When YNi2In in P63/mmc is calculated with DFT (LDA), the electronic DOS in a window of about ±0.2 eV centered on the Fermi energy is 0.659 states/eV per atom.
We ran hybrid DFT (HSE06) on Ba2MnO6Pb in P-3m1, no. 164 (spin spiral with a rotation angle of 120°) and found that its magnetic moment is 0.00 μB/atom.
When HgGeSe in Pmn21 is calculated with PET-OMAD-S (machine-learned potential), the E_f is -0.12 eV/atom.
When C4O2S4 in P21/c (at 1 GPa) is calculated with PET-OMat-S+D3(BJ) (machine-learned potential), the cell volume per atom is 16.1 Å³/atom. Experimentally, C4O2S4 (P21/c) at ambient pressure has a volume of 17.27 Å³/atom (293 K, diffraction).
When Hf2ZrCrN4 in Pmmm is calculated with hybrid DFT (HSE06), the lowest Γ-point phonon frequency excluding acoustic modes (imaginary reported as negative) is 117.5 1/cm.
We ran PBEsol+D3 on AsS2 in C2/m, no. 12 and found that its computed band-gap energy is 0.79 eV.
We ran PET-OMAD-S (machine-learned potential) on In7As3Bi4 in R3m and found that its lowest Γ-point phonon frequency excluding acoustic modes (imaginary reported as negative) is 16.12 1/cm.
When zinc orthosilicate-II (pressure: 2.5 GPa) is calculated with hybrid DFT (HSE06), the cell volume per atom is 11.3 Å³/atom. When Zn2SiO4 (R-3) at ambient pressure is measured, the volume is 12.42 Å³/atom (diffraction).
We ran DFT-PBEsol on LuNi5 in P6/mmm, no. 191 (+3% axial strain in the [0001] direction) and found that its average transverse strain is -0.716 %.
We ran DFT (r2SCAN) on Ga5NiTaTi in P4/mmm, no. 123 and found that its cell volume per atom is 15.0 Å³/atom.
We ran OFR2 on ordered Sr1.5Ca1.5Sn5 in C2, no. 5 and found that its electronic DOS in a window of about ±0.4 eV centered on the Fermi energy is 0.397 states/eV per atom.
When Np2Te5 in P42/nmc (+1.5% uniaxial strain along [110], other dimensions held) is calculated with DFT (r2SCAN), the magnetic moment is 0.99 μB/atom.
We ran DFT-PBEsol on AgAsI6Li2 in R-3, no. 148 and found that its single-crystal elastic constant C13 is 14.30 GPa, its single-crystal elastic constant C33 is 34.36 GPa, its single-crystal elastic constant C44 is 9.00 GPa, its Poisson's ratio (Voigt–Reuss–Hill average) is 0.291, its longitudinal sound velocity vl (polycrystalline) is 2.620 km s⁻¹ and its polycrystalline transverse sound velocity is 1.421 km s⁻¹.
When Ta2Re in I4/mmm is calculated with DFT (r2SCAN), the electronic DOS in a window of about ±0.2 eV centered on the Fermi energy is 0.333 states/eV per atom, the mean magnitude of the group velocity on the Fermi surface is 7.641 10⁵ m/s, the polycrystalline shear modulus in the Voigt-Reuss-Hill approximation is 136.2 GPa, the E_VRH is 348.2 GPa, the single-crystal elastic constant C11 is 470.9 GPa and the single-crystal elastic constant C12 is 159.9 GPa.
When Mo8Ta in I4/mmm, no. 139 is calculated with DFT-PBEsol (remark: doubtful: the k-mesh, or the interpolation on it, may be too coarse), the electronic DOS in a window of about ±0.2 eV centered on the Fermi energy is 0.555 states/eV per atom.
We ran r2SCAN0 on Hg2MgS3 in Cm, no. 8 (Cm configuration) (remark: doubtful: it includes the strain energy of another functional's geometry) and found that its energy relative to the Cc ordering is 2.558 meV per atom.
We ran SevenNet-0 (machine-learned potential) on Mn2Pd6Ru in Fmmm, no. 69 and found that its polycrystalline shear modulus in the Voigt-Reuss-Hill approximation is 33.93 GPa, its E_VRH is 90.73 GPa, its Poisson's ratio (Voigt–Reuss–Hill average) is 0.337, its longitudinal sound velocity vl (polycrystalline) is 3.537 km s⁻¹, its polycrystalline transverse sound velocity is 1.753 km s⁻¹ and its Debye temperature derived from elastic moduli is 241.9 K.
When GaBi5 in C2/c (at 6 GPa) is calculated with HSE06+D3(BJ), the electronic DOS in a window of about ±0.4 eV centered on the Fermi energy is 0.436 states/eV per atom.
We ran rVV10 on CH3Cl in P21/c, no. 14 (pressure: 4 GPa) and found that its electron band mass is 1.32 m0.
When Pd2PtCd2O8 in C2/m (on the lattice of Pd2PtZn2O8) is calculated with DFT (r2SCAN), the lowest photon energy hν with α ≥ 10 μm⁻¹ is 2.004 eV, the 589 nm reflectivity is 31.63 %, the 589 nm refractive index is 3.439, the extinction coefficient k at 589 nm is 0.646, the 193 nm refractive index is 1.600 and the extinction coefficient k at 193 nm is 1.712.
When Cu2GeHgSeTe3 in Cm, no. 8 is calculated with SevenNet-0 (machine-learned potential), the cell volume per atom is 28.3 Å³/atom.
We ran DFT-PBEsol on AgBrCl3Ga in P1, no. 1 and found that its E_f is -0.91 eV/atom.
We ran hybrid DFT (HSE06) on AlGaOSc6 in P42/mmc, no. 131 and found that its electronic DOS in a window of about ±0.4 eV centered on the Fermi energy is 0.808 states/eV per atom.
When BiSbTl2 in F-43m, no. 216 is calculated with hybrid DFT (HSE06) (remark: doubtful: it includes the strain energy of another functional's geometry), the energy relative to the P-4m2 ordering is 0.832 meV per atom.